DFT results

With CHGNet 0.3.0 (machine-learned potential), we obtain for Ga2InN3 in P-3m1 an atomic volume of 11 Å3/atom.
With rigid-ion Morse (force field), we obtain for ZnSnO3 in R3c (-3.6% biaxial strain in the (0001) plane) an atomic volume of 11 Å3/atom.
With EAM (force field), we obtain for CoCu2Al in Immm (-0.75% biaxial strain in the (001) plane) an atomic volume of 13 Å3/atom.
In the lab, HfO2 (P21/c) at ambient pressure shows a volume of 11.53 Å³/atom (diffraction). Calculations on HfO2 in P42/nmc (at 8 GPa) with PBEsol yield an atomic volume of 10 Å3/atom.
Calculations on W4Mo3 in Fmm2 (-1.5% biaxial strain in the (001) plane) with PET-OMAD-S (machine-learned potential) yield an atomic volume of 15 Å3/atom.
Calculations on tetragonal Zr<sub>2</sub>TaN<sub>3</sub> in I4/mmm, No. 139 ([100] axis strained uniaxially by +1.5%) with PET-MAD-S 1.6 (machine-learned potential) yield an atomic volume of 12 Å3/atom.
With r2SCAN, we obtain for tetragonal ZnHgMg<sub>2</sub>O<sub>4</sub> in P4/mmm, No. 123 an atomic volume of 11 Å3/atom.
With r2SCAN, we obtain for trigonal AlGa<sub>2</sub>SbAs<sub>2</sub> in P3m1, No. 156 ([11-20] axis strained uniaxially by -3%) an atomic volume of 25 Å3/atom.
With PET-OMat-S (machine-learned potential), we obtain for orthorhombic Ge<sub>2</sub>SnS<sub>2</sub>Te in Imm2, No. 44 an atomic volume of 25 Å3/atom.
Calculations on tetragonal Ga<sub>2</sub>RhRu in P4/mmm, No. 123 with PBE yield an atomic volume of 14 Å3/atom.
Calculations on Mn5Fe5Si6 in Amm2 with PBE yield an atomic volume of 12 Å3/atom.
Calculations on rhombohedral AlInPSb in R3m, No. 160 (+1.2% isotropic strain within the (0001) plane) with PBEsol yield an atomic volume of 27 Å3/atom.
With rev-vdW-DF2, we obtain for AlBCS in P3m1 an atomic volume of 12 Å3/atom.
Calculations on tetragonal AlGa<sub>2</sub>As<sub>3</sub> in I-4m2, No. 119 (+3% isotropic strain within the (001) plane) with PBEsol+D3(BJ) yield an atomic volume of 23 Å3/atom.
When AlAs (F-43m) is measured, the volume is 22.67 Å³/atom (diffraction). Calculations on AlAs with GFN1-xTB (tight binding) yield an atomic volume of 22 Å3/atom.
Experiment gives RuSc3C4 (Immm) a volume of 11.51 Å³/atom (293 K, diffraction). Calculations on orthorhombic RuSc<sub>3</sub>C<sub>4</sub> in Immm, No. 71 with LDA yield an atomic volume of 11 Å3/atom.
With PBE, we obtain for tetragonal TiHfN<sub>2</sub> in P4/mmm, No. 123 an atomic volume of 11 Å3/atom.
Experiment gives unstrained Mo5B2Si (I4/mcm) a volume of 12.47 Å³/atom (diffraction). With PBEsol, we obtain for T2-Mo<sub>5</sub>B<sub>2</sub>Si (-2.4% isotropic strain within the (001) plane) an atomic volume of 12 Å3/atom.
With PET-OMat-S (machine-learned potential), we obtain for monoclinic TiCaCl<sub>5</sub> in C2/c, No. 15 ([001] axis strained uniaxially by +0.75%) an atomic volume of 27 Å3/atom.
Calculations on monoclinic NiWSi<sub>4</sub> in C2/m, No. 12 with PET-OMat-S (machine-learned potential) yield an atomic volume of 14 Å3/atom.
Calculations on rhombohedral GaInAsSb in R3m, No. 160 with PBE yield an atomic volume of 30 Å3/atom.
Calculations on monoclinic AlGaSe<sub>3</sub> in Cm, No. 8 with PBEsol yield an atomic volume of 22 Å3/atom.
Calculations on cubic CoV<sub>3</sub> in Pm-3n, No. 223 with PBEsol yield an atomic volume of 12 Å3/atom.
With LDA, we obtain for trigonal Hg<sub>2</sub>MgS<sub>2</sub>Se in P3m1, No. 156 (at 2 GPa) an atomic volume of 24 Å3/atom.